## B2NP [R3m]
DFT-PBE results
volume: 9 Å³/atom

## CdZnS2 [R3m]
DFT-PBEsol results
volume: 22 Å³/atom

## Mg2SnSiO6 [R3]
DFT-PBE results
mean electron effective mass: 0.38 m_e

## AlBN2 [P3m1], at 4.5 GPa
r2SCAN+D4 results
remark: doubtful
density of states within about 0.4 eV of the Fermi level: 0.246 states/eV per atom

## Al2TeSe [R3m]
HSE03 results
calculated smallest direct gap: 1.859 eV

## ZrSi5C6 [P3m1]
DFT-PBE results
mean electron effective mass: 0.33 m_e

## Cd4HgS2Te3 [Cm]
MACE-MPA-0 (machine-learned potential) results
formation energy: -0.5 eV/atom

## Tb5Pr4Fe4Hg5 [P4/mmm]
DFT-PBE results
lattice constant a: 10.86 Å
lattice constant c: 3.767 Å

## Te-I, uniaxial [1-100] strain of +2.4%
MACE-MPA-0+D3(BJ) (machine-learned potential) results
remark: doubtful: it relaxed to a cell whose proportions differ from the given one's by over 8%; without LO-TO splitting
highest zone-center phonon frequency: 96 cm-1
lab value: unstrained Te (P3221): highest zone-centre phonon 141 cm⁻¹ (Raman at room temperature)

## FeCoPtNi [Pmmm], -1.2% (010) biaxial strain
DFT (LDA) results
density of states within about 0.2 eV of the Fermi level: 0.776 states/eV per atom
mean Fermi velocity: 3.589 10⁵ m/s
spin polarisation near the Fermi level: -32.34 %
largest spin moment on one atom: 2.784 μB

## CdZnSi [P-6m2]
rSCAN results
calculated band gap: 0.0 eV

## Ge2V2Te5 [P-3m1]
RPBE results
spin polarisation near the Fermi level: 95.06 %
largest spin moment on one atom: 2.068 μB

## TlSe [P63/mmc], started as NiAs type
DFT (r2SCAN) results
volume: 28 Å³/atom
lab value: TlSe (I4/mcm): volume 28.02 Å³/atom (diffraction)

## In [I4/mmm]
DFT (r2SCAN) results
elastic constant C44: 2.88 GPa
lab value: C44 6.51 GPa (tetragonal, single crystal, 300 K, adiabatic)

## Au5CuSn2 [Pmm2]
PET-OMat-S (machine-learned potential) results
remark: doubtful: it relaxed to a cell whose proportions differ from the given one's by over 8%; without LO-TO splitting
highest zone-center phonon frequency: 153 cm-1

## CsKH6PbO6 [R3]
DFT-PBEsol results
volume: 12 Å³/atom